Computed values

PET-MAD-S 1.6 (machine-learned potential) predicts that the (100) surface of monoclinic V5Ru2 in C2/m, No. 12 (9.3 Å thin film) has a surface energy of 3.31 J/m². HISS predicts that a 2D slab of RuS has a N(E) within ~0.4 eV of EF of 0.191 states/eV per atom. HSE06 predicts that the (10-10) surface of hexagonal RuRh3 in P63/mmc, No. 194 (9.3 Å thin film) (remark: doubtful) has a N(E) within ~0.2 eV of EF of 1.149 states/eV per atom. HSE06 gives the (110) surface of HfNi2Te3 in C2/m (11.2 Å film) a theoretical band gap Eg of 0.00 eV. HSE06 gives rhombohedral Y4Ir2Pd in R-3m, No. 166 a N(E) within ~0.2 eV of EF of 0.414 states/eV per atom. HSE06 gives orthorhombic ScIn3GaN5 in Imm2, No. 44 a theoretical band gap Eg of 1.33 eV. r2SCAN predicts that cubic Sc4O in Pm-3m, No. 221 has a lattice parameter a of 4.552 Å. PBEsol predicts that tetragonal Hf4Ir3Cu in I4/mmm, No. 139 has an E_f of -0.72 eV/atom. vdW-DF3-opt1 gives W_Al (q = 0) in tetragonal V3W2Al in P4/mmm, No. 123 (24-atom simulation cell) a N(E) within ~0.4 eV of EF of 0.848 states/eV per atom. LDA gives stishovite (SiO2) in P42/mnm, No. 136 a theoretical widest gap in the density of states around EF of 5.541 eV and a theoretical occupied-unoccupied gap of 5.541 eV. In experiments on it, the optical gap is 8.75 eV (single crystal, 290 K, optical absorption threshold). PBEsol predicts that the (010) surface of Ni2Cu in C2/c (8.6 Å film) has a mean nearest-neighbor separation of 2.402 Å, a z_max − z_min of the slab's atomic positions of 7.051 Å and a closest atom–atom distance of 2.373 Å. HSE06 predicts that the (110) surface of cubic LaAuSn in F-43m, No. 216 (12.2 Å thin film) has an E_vac − EF of 3.48 eV.